Computed values

monoclinic Hf3ScC4 (space group #10) by r2SCAN meta-GGA => mean atomic volume 12.9 Å³ per atom
triclinic Re3Mo3LiTe8 (space group #1) by r2SCAN+rVV10 => mean atomic volume 24.3 Å³ per atom
cubic GaMn3N (space group #221) by r2SCAN meta-GGA => mean atomic volume 12.7 Å³ per atom; vs experiment: volume = 11.85 Å³/atom (diffraction)
tetragonal GaFe7 (space group #139) by r2SCAN meta-GGA => mean atomic volume 11.8 Å³ per atom
orthorhombic K2S (space group #38) by r2SCAN+rVV10 => mean atomic volume 29.8 Å³ per atom; vs experiment: K2S (Fm-3m): volume = 33.65 Å³/atom (diffraction)
monoclinic Bi4Se5S (space group #12) by r2SCAN+rVV10 => mean atomic volume 29.7 Å³ per atom
Y2Ir (space group Pnnm) by r2SCAN meta-GGA => mean atomic volume 26.0 Å³ per atom
monoclinic V2O5 (space group #12) by r2SCAN+D4 => mean atomic volume 14.4 Å³ per atom; vs experiment: V2O5 (Pmmn): volume = 12.65 Å³/atom (diffraction)
tetragonal Cd2CuRhSb2 (space group #122) by r2SCAN+rVV10 => mean atomic volume 20.6 Å³ per atom
aragonite CaCO3 (space group Pnma) by r2SCAN meta-GGA => mean atomic volume 11.2 Å³ per atom; vs experiment: volume = 11.35 Å³/atom (diffraction)
tetragonal PdK2SiTe4 (space group #140) by r2SCAN+rVV10 => mean atomic volume 31.3 Å³ per atom
tetragonal MgTe (space group #136) by r2SCAN meta-GGA => mean atomic volume 35.1 Å³ per atom; vs experiment: MgTe (P63mc): volume = 33.00 Å³/atom (diffraction)